WMoGeSi3 in Cm (+1% biaxial strain in the (001) plane) was studied in PET-MAD-S 1.6 (machine-learned potential), where its mean atomic volume equals 13.9 Å3/atom.
Within PBE+D3(BJ), hexagonal NbMoSe$_{4}$ in P$\bar{6}$m2, No. 187 is found to have a lattice parameter a of 3.349 Å, a unit-cell parameter c of 12.59 Å, a mass per unit volume of 6.850 g/cm³ and a mean nearest-neighbour (NN) spacing of 2.561 Å.
Within r2SCAN, orthorhombic YZnPb in Imma, No. 74 is found to have a calculated E$_{g}$ of 0.00 eV.
NiPO3 in C2/m, no. 12 was studied in rev-vdW-DF2, where its net magnetic moment μ equals 0.00 μB per atom.
Within PBE, tetragonal ZrNbN$_{2}$ in P4/mmm, No. 123 (uniaxial strain ∥ [110]: -1%) is found to have a lowest optical phonon frequency at Γ (imaginary shown as negative) of 137.3 cm⁻¹.
Within LDA, tetragonal Sc$_{2}$Ga$_{2}$SbN$_{5}$ in I$\bar{4}$m2, No. 119 (cell parameters taken from Sc$_{2}$Ga$_{2}$AlN$_{5}$) is found to have a total DOS at the Fermi energy of 0.426 states/eV per atom.
Within PBE, orthorhombic Hf$_{2}$MnGa$_{3}$ in Pbcm, No. 57 is found to have a lattice parameter a of 9.632 Å, a length of lattice vector b of 7.695 Å and a unit-cell parameter c of 5.590 Å.
Within CHGNet 0.3.0 (machine-learned potential), tetragonal Sr$_{2}$NiWO$_{6}$ (strontium nickel tungstate) in P4/mcc, No. 124 (remark: not the ground state) is found to have an energy per atom referenced to the I4/m atomic arrangement of 68.48 meV per atom.
hexagonal CdMgAsCl in P$\bar{6}$m2, No. 187 was studied in PBE+D3(BJ), where its mass per unit volume equals 4.099 g/cm³, its mean nearest-neighbour (NN) spacing equals 2.623 Å, its lattice parameter a equals 4.543 Å, its unit-cell parameter c equals 5.600 Å and its mean first-shell distance at the Mg site equals 2.623 Å.
Within PET-MAD-S 1.6 (machine-learned potential), rock-salt ZrC in Fm-3m (remark: without LO-TO splitting) is found to have an ω$_{max}$(Γ) of 393 cm⁻¹. Measurements on it find a zone-centre TO phonon of 13 THz (zone-centre optical mode, TO and LO not distinguished).
Within LAK, orthorhombic Cd$_{3}$Sn$_{5}$S$_{8}$ in Fmm2, No. 42 (remark: doubtful: it includes the strain energy of another functional's geometry) is found to have a ΔE$_{f}$ of -0.37 eV atom⁻¹.
TiNbO4 in P-4m2 was studied in revPBE, where its calculated E$_{g}$ equals 0.00 eV.
triclinic Ca$_{5}$Co$_{3}$Ge$_{4}$O$_{16}$ in P$\bar{1}$, No. 2 was studied in PBE+U, where its lattice parameter a equals 5.116 Å, its length of lattice vector b equals 6.539 Å and its unit-cell parameter c equals 11.42 Å.
Within PET-OMAD-S (machine-learned potential), orthorhombic HfZr$_{5}$Ti$_{4}$Si$_{6}$ in Amm2, No. 38 ((001) in-plane biaxial strain of +1%) is found to have a total energy per atom referenced to zero strain of 2.481 meV per atom and a ⟨σ$_{∥}$⟩ (tension positive) of 2.299 GPa.
Within HSE06, an ultrathin sheet of VSeTe (cell parameters taken from MoSeTe) (remark: doubtful) is found to have an ionisation energy of 5.60 eV.
AuGaSSe in Cm (-0.5% biaxial strain in the (001) plane) was studied in PBE+D3(BJ), where its Fermi-surface average of v$_{F}$ equals 2.986 10⁵ m/s, its total energy per atom referenced to zero strain equals 0.454 meV per atom and its ⟨σ$_{∥}$⟩ (tension positive) equals -0.643 GPa.
trigonal PtS$_{2}$ (platinum(IV) sulfide) in P$\bar{3}$m1, No. 164 (+2% equibiaxial strain in (0001), other strain components zero) was studied in GFN1-xTB (tight binding), where its total energy per atom referenced to zero strain equals 7.146 meV per atom and its ⟨σ$_{∥}$⟩ (tension positive) equals 3.259 GPa.
rhombohedral In$_{2}$ScGaO$_{6}$ in R3, No. 146 (uniaxial strain ∥ [11$\bar{2}$0]: -0.8%) was studied in PET-OMat-S (machine-learned potential), where its mean atomic volume equals 12.0 Å3/atom.
rhombohedral Ga$_{4}$I$_{7}$ in R$\bar{3}$m, No. 166 (cell parameters taken from Ga$_{4}$Br$_{7}$) was studied in PBEsol, where its m$_{h}$* (harmonic average over directions) equals 0.623 mₑ.
tetragonal TiSF$_{2}$ in P4/mmm, No. 123 was studied in r2SCAN+SOC, where its mean atomic volume equals 17.5 Å3/atom.
Within PBEsol, trigonal Sn$_{3}$SiGe$_{5}$C$_{9}$ in P31m, No. 157 ((0001) in-plane biaxial strain of +1%) is found to have a mean atomic volume of 13.3 Å3/atom.
Within PBEsol, monoclinic Ge$_{7}$Si in C2/m, No. 12 is found to have a calculated minimum vertical band gap of 0.186 eV.
rhombohedral PbZnSSe in R3m, No. 160 was studied in RPBE, where its calculated minimum vertical band gap equals 1.669 eV.
Within PBE0@PBE, triclinic Li$_{4}$SnO$_{4}$ in P$\bar{1}$, No. 2 is found to have a calculated E$_{g}$ of 4.92 eV.
Within LDA, rhombohedral YSc$_{2}$Al$_{2}$N$_{5}$ in R3m, No. 160 (at 6 GPa) is found to have a calculated minimum vertical band gap of 1.171 eV.
Within r2SCAN, zinc-blende cuprous bromide ((001) in-plane biaxial strain of +1%) is found to have a mean atomic volume of 23.0 Å3/atom. In experiments on unstrained CuBr (F-43m), the volume is 23.09 Å³/atom (diffraction).
Within r2SCAN, monoclinic RuFe$_{6}$ in C2/m, No. 12 is found to have a net magnetic moment μ of 2.31 μB per atom.
trigonal SnSiC$_{2}$ in P3m1, No. 156 was studied in MACE-MPA-0 (machine-learned potential), where its mean atomic volume equals 13.6 Å3/atom.
Within HSE06@PBE, tetragonal Cd$_{5}$SeTe$_{4}$ in I$\bar{4}$, No. 82 is found to have a calculated E$_{g}$ of 1.38 eV. In experiments on Cd5SeTe4 (alloy, F-43m), the band gap is 1.43 eV (photoluminescence).
Within PBE, orthorhombic CoAg in Pmma, No. 51 is found to have a calculated E$_{g}$ of 0.00 eV.
Within PBE, orthorhombic CoMo$_{3}$ in Immm, No. 71 (remark: not the ground state) is found to have an electronic density of states near the Fermi level (within about 0.2 eV) of 1.260 states/eV per atom, a Fermi-surface average of v$_{F}$ of 2.975 10⁵ m/s, a maximum spin magnetic moment on a single atom of 0.000 μB and a spin polarisation in the vicinity of the Fermi level of -22.32 %.
Within r2SCAN+rVV10, monoclinic VNiP$_{2}$S$_{6}$ in C2, No. 5 (remark: doubtful: it includes the strain energy of another functional's geometry) is found to have a ΔE$_{f}$ of -0.65 eV atom⁻¹.